LaSrON (R3m) was studied in r2SCAN shifted to the HSE06 gap, where its computed onset above band gap equals 0.03 eV, its onset of direct absorption at 10 per μm equals 3.28 eV, its direct absorption at 589 nm equals 0.00 per μm and its efficiency of an ideal solar cell 0.5 μm thick by direct absorption equals 8.5 %.
UFe5Sn (Pnma) was studied in r2SCAN, where its states at the Fermi level equals 0.66 per eV per atom.
Zn4ScGd (P6/mmm) was studied in r2SCAN, where its plasma frequency equals 4.40 eV, its rms Fermi velocity equals 5.10 ×10⁵ m/s, its resistivity times mean free path equals 13.9 ×10⁻¹⁶ Ω m², its lowest plasma frequency equals 3.93 eV, its highest plasma frequency equals 4.61 eV and its resistivity times mean free path along best axis equals 13.3 ×10⁻¹⁶ Ω m².
Within r2SCAN, CuTcF7 (C2/c) is found to have a distance to the next valence band of its spin of 0.10 eV.
Bi4La5S (Immm) was studied in r2SCAN+rVV10, where its plasma frequency equals 2.42 eV, its rms Fermi velocity equals 4.93 ×10⁵ m/s, its resistivity times mean free path equals 43.2 ×10⁻¹⁶ Ω m², its lowest plasma frequency equals 1.95 eV, its highest plasma frequency equals 2.67 eV and its resistivity times mean free path along best axis equals 35.9 ×10⁻¹⁶ Ω m².
BaCaPtO3 (C2/m) was studied in r2SCAN shifted to the HSE06 gap, where its refractive index at 589 nm (along c) equals 2.36, its refractive index at 589 nm (perpendicular to the bc plane) equals 2.41 and its refractive index at 589 nm (along b) equals 2.59.
Within r2SCAN, InNi2Sc8 (C2/m) is found to have a nearest neighbours (Sc–Ni) of 2.50 Å and a nearest neighbours (Sc–In) of 3.13 Å.
Within r2SCAN, Y7Ru2Se2 (Imm2) is found to have a log moment slope with log volume of 1.71 and a hydrostatic bulk modulus of 69.2 GPa.
Within r2SCAN, Pd6BaSi4 (P-6m2) is found to have a plasma frequency of 3.80 eV, a rms Fermi velocity of 5.26 ×10⁵ m/s, a resistivity times mean free path of 18.7 ×10⁻¹⁶ Ω m², a lowest plasma frequency of 2.89 eV, a highest plasma frequency of 5.16 eV and a resistivity times mean free path along best axis of 10.7 ×10⁻¹⁶ Ω m².
Within r2SCAN+rVV10, Cs2GeTe4 (Pnma) is found to have a volume of 39.6 Å³ per atom.
PdNi2CoN (P4/mmm) was studied in r2SCAN, where its absorption of a small sphere in water (400 to 700 nm) equals 19 μm²/μm³ and its absorption of a small sphere in water (700 to 1350 nm) equals 5.9 μm²/μm³.
Within r2SCAN+rVV10, Bi6GeTe10 (R-3m) is found to have a formation energy of -0.24 eV per atom. When it is measured, the formation enthalpy is -312.8 kJ/mol, or -0.1907 eV/atom (powder, 298 K, EMF of concentration cells).
Within r2SCAN+rVV10, InRhBr6 (C2) is found to have a nearest neighbours (Rh–Br) of 2.49 Å and a nearest neighbours (In–Br) of 2.67 Å.
Within r2SCAN, MnAsSe (Pmn2_1) is found to have an elastic constant (C11) of 87.0 GPa, an elastic constant (C12) of 34.5 GPa, an elastic constant (C13) of 35.6 GPa, an elastic constant (C22) of 121 GPa, an elastic constant (C23) of 49.4 GPa and an elastic constant (C33) of 108 GPa.
SnCr4Se8 (R-3m) was studied in r2SCAN, where its nearest neighbours (Cr–Se) equals 2.53 Å and its nearest neighbours (Sn–Se) equals 2.81 Å.
Within r2SCAN, Mo6V3Ta (P-1) is found to have a nearest neighbours (V–Mo) of 2.58 Å, a nearest neighbours (V–V) of 2.63 Å, a nearest neighbours (Mo–Mo) of 2.64 Å and a nearest neighbours (Ta–V) of 2.71 Å.
InCl4 (C2/m) was studied in r2SCAN+rVV10 shifted to the HSE06 gap, where its refractive index at long wavelengths equals 1.68, its electronic permittivity equals 2.84, its refractive index at 589 nm equals 1.71, its birefringence at long wavelengths equals 0.087, its birefringence at 589 nm equals 0.091 and its Abbe number equals 40.
ScRhIrSn (I-4m2) was studied in r2SCAN, where its mean interband ε2 from 800 to 2500 nm equals 13.
Within r2SCAN+U, Sc3Np(BO3)4 (R3) is found to have a magnetisation of 0.21 T.
CoZr3 (Cmcm) was studied in r2SCAN, where its permittivity at 633 nm (ε1) equals -0.75 and its permittivity at 633 nm (ε2) equals 26.
Ba3WO6 (tribarium tungstate) (P2_1/c) was studied in r2SCAN, where its hole mass (along b) equals 3.8 m_e, its hole mass (at 14° from the normal to the ab plane) equals 5.1 m_e and its hole mass (at 14° from a) equals 8.6 m_e.
ScIrCuSi2 (I-4m2) was studied in r2SCAN, where its electrons per atom (filled shells, Sc 3d) equals 1.9, its band centre from the Fermi level (filled shells, Sc 3d) equals -2.19 eV, its electrons per atom (filled shells, Ir 5d) equals 8.2, its band centre from the Fermi level (filled shells, Ir 5d) equals -3.58 eV, its electrons per atom (filled shells, Cu 3d) equals 9.7 and its band centre from the Fermi level (filled shells, Cu 3d) equals -3.93 eV.
Within r2SCAN, K2ZrV2O8 (P-3) is found to have a volume of 17.9 Å³ per atom.
Within r2SCAN, IrRh6Ni5 (Cmmm) is found to have a states at Fermi level with spin-orbit coupling of 1.12 per eV per atom and a cohesive energy with spin-orbit coupling of 5.03 eV/atom.